Calculated properties

According to vdW-DF3-opt2, Fe2MnGa in Fm-3m, #225 (remark: in its own antiferromagnetic order) has a magnetic moment of 0.00 μB per atom. According to r2SCAN+D3, gallium(III) bromide in P21/c, #14 has a calculated band gap of 3.76 eV. According to an optimally tuned hybrid, α-lithium nitride (geometry optimized with r2SCAN) has a calculated least direct gap of 2.54 eV. According to GGA-PBE, 2H-aluminum nitride has a volume of 10.6 Å³ per atom. As measured, it has a volume of 10.43 Å³/atom (diffraction). According to HSE, Ba4Ag3Ge20 in Pm-3n, #223 has a lattice constant a of 10.898 Å. In experiments on Ba4Ag3Ge20 (Pm-3n), a = 10.847 Å (clathrate type I, 298 K). At the GGA-PBEsol level, Nd4InSbS9 in P43212, #96 shows a volume of 23.2 Å³ per atom. When Nd4InSbS9 (P43212) is measured, the volume is 23.53 Å³/atom (293 K, diffraction). At the HSE level, cesium antimony bromide in P-3m1, #164 shows a calculated band gap of 2.56 eV. When it is measured, the optical gap is 2.52 eV (powder, absorption edge). At the BLYP level, potassium nonahydridorhenate(VII) in P-62m, #189 shows a formation energy of -0.27 eV per atom.